First-principles data

chalcopyrite CuGaS$_2$ by PET-OMat-S (machine-learned potential) → atomic volume 19 Å³ per atom [expt.: volume = 18.72 Å³/atom (diffraction)]
cubic Co$_3$O$_4$, neutral V$_\text{Co}$ (6-fold site), supercell of 28 atoms by PBEsol (remark: not the ground state; doubtful: the moment doesn't fit the electron count, so bands are partly filled on this k-mesh) → total magnetic moment per cell 12.54 μB, maximum local spin moment 2.323 μB
SnSiO$_4$ (space group P$\bar{4}$2$_1$m), (100)-oriented surface, slab thickness = 4.5 Å by MACE-MPA-0 (machine-learned potential) → surface energy 0.3 J/m²
BiTaS2Se2 (space group Cm), sheet, 1 layer by PBE+D3(BJ) → cleavage energy E$_{cl}$ 0.4 J/m²
GeSi$_5$N$_8$ (space group Pm), C$_\text{N}$ (site 5 of 8), substitution level 1/16 by PBEsol → lattice parameter along the a axis 7.710 Å, cell length b 2.957 Å, c-axis lattice parameter 7.697 Å, mean dopant–neighbour distance over the 3 closest atoms 1.821 Å, relative variation of the volume per atom 1.295 %
Nb$_4$TaC$_3$N$_2$ (space group Amm2) by PBE → D(E) averaged from about 0.4 eV below to about 0.4 eV above E$_F$ 0.584 states/eV per atom, formation energy referenced to the Amm2 phases of Nb$_4$TaN$_5$ and Nb$_4$TaC$_5$ -25.55 meV per atom
ZnV2O6 (space group C2), neutral H interstitial, 36-atom cell by r2SCAN → total magnetic moment per cell 1 μB, maximum local spin moment 0.687 μB
Ga$_4$Al$_2$SbPAs$_4$ (space group C2) by LDA → atomic volume 23 Å³ per atom
Hg$_2$Zn$_3$SeTe$_4$ (space group Imm2), (010)-oriented surface, slab thickness = 4.3 Å by PBE+D3 → EA 3.4 eV
Mg$_3$Zn$_3$SSe$_5$ (space group Cm), (010)-oriented surface, slab thickness = 12.3 Å by PBE → average distance from each atom to its closest neighbor 2.453 Å, extent of the slab's atomic coordinates along the surface normal 10.82 Å, smallest interatomic separation 2.340 Å
SnSSe (space group Pmn2$_1$), 2D form, layer count 1 by PBE+D3(BJ) → EA 5.2 eV
LiC (space group Immm), Mg$_\text{Li}$, substitution level 1/16 by PBEsol → substitution energy E$_{sub}$ 1.0 eV
Hf$_2$ZrW$_3$N$_6$ (space group P$\bar{6}$), neutral V$_\text{W}$ (6-fold site), supercell of 36 atoms by PBE → D(E) averaged from about 0.4 eV below to about 0.4 eV above E$_F$ 0.173 states/eV per atom
MgCdPI (space group P3m1), neutral P$_\text{I}$, -1% biaxial strain in the (0001) plane of the ordered structure, 36-atom supercell by AM05 (remark: doubtful) → total magnetic moment per cell 0.186 μB, maximum local spin moment 0.010 μB
CoNiGeSi (space group Pmm2) by PET-OMat-S (machine-learned potential) (remark: doubtful: it relaxed to a cell whose proportions differ from the given one's by over 8%) → incompressibility 165 GPa
AgIn (space group C2/m), (100) surface, 12.0 Å film by PBE → computed E$_{gap}$ 0.0 eV
LaMn2Ge2 (space group I4/mmm), In substituting for Ge, 1 in 10 by r2SCAN → D(E) averaged from about 0.4 eV below to about 0.4 eV above E$_F$ 0.726 states/eV per atom, spin polarization near the Fermi level -11.46 %, total magnetic moment per cell 32.7 μB, maximum local spin moment 3.320 μB
Ga$_3$B$_3$AsSb$_5$ (space group Cm) by LDA → atomic volume 21 Å³ per atom
PbF2 (space group Fm-3m) by PET-OMat-S (machine-learned potential) → atomic volume 18 Å³ per atom [expt.: volume = 17.38 Å³/atom (diffraction)]
AlInO3 (space group R3c), (11-20) surface, 7.8 Å film by LDA (remark: doubtful: it includes the strain energy of another functional's geometry) → surface energy 1.7 J/m²
Ga3Al5Sb7As (space group P1) by PBE+D3 → directional harmonic mean hole mass ⟨1/m$_h$*⟩⁻¹ 0.096 m₀
Hf$_2$Ta$_3$NbC$_6$ (space group P2/m), Pb$_\text{Ta}$ (site 1 of 2), substitution level 1/6 by r²SCAN+rVV10 → D(E) averaged from about 0.4 eV below to about 0.4 eV above E$_F$ 0.257 states/eV per atom
Pt$_3$Au$_2$Ag (space group Amm2) by EAM (force field) → G$_H$ 44.37 GPa, Hill-averaged Young's modulus 124.2 GPa
InSn (space group C2/m), (010) surface, 8.2 Å film by optB88-vdW → vacuum work function 4.1 eV